Simulation summary

crystal  space group  case  functional  m_e* [m_0]  experiment
tetragonal Li2ZnGeO4  I-4m2  -  r2SCAN  0.41  -
monoclinic PbCdI4  P2/m  -  r2SCAN  0.59  -
rhombohedral GaGeS  R-3m  -  r2SCAN  0.19  -
chalcopyrite ZnSnAs2  -  -  r2SCAN+rVV10  0.03  -
orthorhombic RbSnBr3  Pnma  -  r2SCAN+rVV10  0.37  -
orthorhombic ZnGaPS  Pmn2_1  -  r2SCAN  0.18  -
wurtzite BeS  -  -  r2SCAN  0.42  -
cubic FeIn3O6  Ia-3  -  r2SCAN+U  0.27  -
rhombohedral SrCaSn2O6  R3  -  r2SCAN  0.39  -
La3MgO4N  P4/mmm  -  r2SCAN  0.43  -
orthorhombic Li4FeSb2  Pma2  -  r2SCAN  2.15  -
monoclinic LiBiO2  P2/c  -  r2SCAN  0.44  -
NaNbN2  P63/mmc  -  r2SCAN+rVV10  0.68  -
rhombohedral Ra2AcTaO6  R3  -  r2SCAN  0.38  -
orthorhombic InOBr  Pmmn  -  r2SCAN+rVV10  0.29  -
orthorhombic MgZnSi2O6  Pbca  -  r2SCAN  0.47  -
KLaTiO4  P4/nmm  -  r2SCAN  0.90  -
orthorhombic LiSbS2  Fdd2  -  r2SCAN+rVV10  0.34  -
rhombohedral La2GeI2  R-3m  -  r2SCAN  0.48  -
tetragonal AgZn2GaTe4  P-42m  -  r2SCAN+rVV10  0.19  -
cadmium thiogallate (CdGa2S4)  -  -  r2SCAN  0.25  electron mass = 0.19 m_e (single crystal, in the basal plane, 10 K, analysis of measured exciton spectra)
rhombohedral CdCN2  R-3m  -  r2SCAN  0.70  -
AlSiSe3  R-3  -  r2SCAN+rVV10  0.20  -
orthorhombic KAgO2  Cmcm  -  r2SCAN  1.40  -
hexagonal WMoS4  P-6m2  carriers: electrons  HSE06 with spin-orbit coupling where it matters  0.49  -
CaNb2O4  Pbcm  -  r2SCAN  1.23  -
γ-Mg2GeO4  -  -  r2SCAN  0.36  -
Bi3O2SBr3  P4mm  -  r2SCAN+rVV10  0.36  -
zircon-type PbThV2O8  I-4m2  -  r2SCAN  1.58  -
rhombohedral TlIn(BO3)2  R-3  -  r2SCAN  0.48  -
rhombohedral LiSbTeO6  R3  -  r2SCAN  0.53  -
double perovskite Cs2NaSbCl6  Fm-3m  -  r2SCAN  0.64  -